DFT results

ZrMgN2 in I41/amd, tetragonal; full matrix elements in PBEsol, on HSE06's bands; electron mobility from full matrix elements 510 cm²/(V s); hole mobility from full matrix elements 150 cm²/(V s)
orthorhombic TaAgO3; DFT-HSE06; magnetic moment 0.00 μB/atom
AlCo2B2 in Cmmm, orthorhombic; DFT-r2SCAN; share of sunlight that a flat surface absorbs 50 %; transmittance of daylight through a film 10 nm thick 39 %; plasmonic quality −ε1/ε2 at 532 nm 0.00; reflectance at 532 nm 38 %
CuPdCa2 in P21/m, monoclinic; DFT-r2SCAN; density 4.42 g/cm³; energy above competing phases 8 meV/atom; cohesive energy 3.47 eV/atom; states at Fermi level 0.37 per eV per atom
SnPd3Sc in Cmcm, orthorhombic; DFT-r2SCAN; density 9.49 g/cm³; energy above competing phases 4 meV/atom; cohesive energy 4.72 eV/atom; states at Fermi level 0.42 per eV per atom
Ni5Fe7 in Cmmm, orthorhombic; DFT-r2SCAN; width of the hyperbolic range of photon energy 0.00 eV; chroma C* 2; lightness L* 82; redness a* -1; yellowness b* 2; least plasma energy over polarisations 6.24 eV
IrP3O9 in P-1, triclinic; DFT-HSE06; theoretical least direct gap 4.28 eV
(001)-oriented Sn7Mn5 surface in I4mm, tetragonal; DFT-r2SCAN; surface energy 0.71 J/m2
YAlO3 in Pnma; DFT-HSE06; formation energy -3.47 eV/atom [experiment: formation enthalpy -1813.4 kJ/mol (perovskite, 298 K)]
CoPSe in Pbca, orthorhombic; perturbation theory (r2SCAN); electronic permittivity, as AMSET was given it 18.6
NbNd2KO6 in C2/m, monoclinic; DFT-r2SCAN; bulk modulus 109 GPa
Ga4GeSb2Te in I-42m, temperature: 600, carriers: electrons, doping: 19; AMSET, without screening, in r2SCAN with spin-orbit coupling; Seebeck coefficient with 10¹⁹ electrons per cm³ at 600 K by AMSET -223 μV/K
SnCdCuAgS4 in I-4, tetragonal; a photodiode's simulation (drift-diffusion, with HSE06's gap and carriers and r2SCAN's spectrum); photodiode bandwidth 42.91 GHz; bandwidth-efficiency product 42.23 GHz; saturation current density 11337.0 A/cm²
HgZn2Se3 in Cc; DFT-HSE06; lattice thermal conductivity along a at 300 K by the Boltzmann equation in HSE06 2.44 W/(m K); lattice thermal conductivity along b at 300 K by the Boltzmann equation in HSE06 1.95 W/(m K); lattice thermal conductivity along c at 300 K by the Boltzmann equation in HSE06 2.48 W/(m K); free path beyond which half of the heat is carried at 300 K by the Boltzmann equation in HSE06 132.1 nm; mean lattice thermal conductivity with one isotope of each element at 300 K by the Boltzmann equation in HSE06 2.31 W/(m K); share of the heat-carrying phonons' scattering that is by four-phonon collisions at 300 K by the Boltzmann equation in HSE06 18.6 %
Ru2MgO6 in P42/mnm, tetragonal; DFT-r2SCAN; bulk modulus 203 GPa
InNiY in P-62m, hexagonal; r2SCAN+rVV10; shear modulus 34 GPa; Young's modulus 91 GPa
AlNb4C2 in Cmcm, orthorhombic; DFT-r2SCAN; root-mean-square Fermi velocity 3.76 10⁵ m/s; plasma frequency along a 4.19 eV; plasma frequency along b 2.54 eV; plasma frequency along c 3.13 eV
(110)-oriented IrSc3C4 surface in C2/m, monoclinic; DFT-r2SCAN; work function 3.60 eV
NbTi3C in C2/m, monoclinic; DFT-r2SCAN; bulk modulus 153 GPa
Rh; DFT-r2SCAN; volume 13.7 Å³/atom [experiment: volume 13.75 Å³/atom (diffraction)]
Hg2PmTe in Cmcm, orthorhombic; r2SCAN with the coupling to phonons; Sommerfeld coefficient γ in r2SCAN 8.77 mJ/(mol K²)
SnMgCu2Te4 in I-42m, tetragonal; DFT-r2SCAN; formation energy -0.38 eV/atom
RuSc3Si3 in C2/m, monoclinic; DFT-r2SCAN; theoretical band gap 0.00 eV
(101)-oriented Al16Pd3Y4 surface in P4/mmm, tetragonal; DFT-r2SCAN; surface energy 1.38 J/m2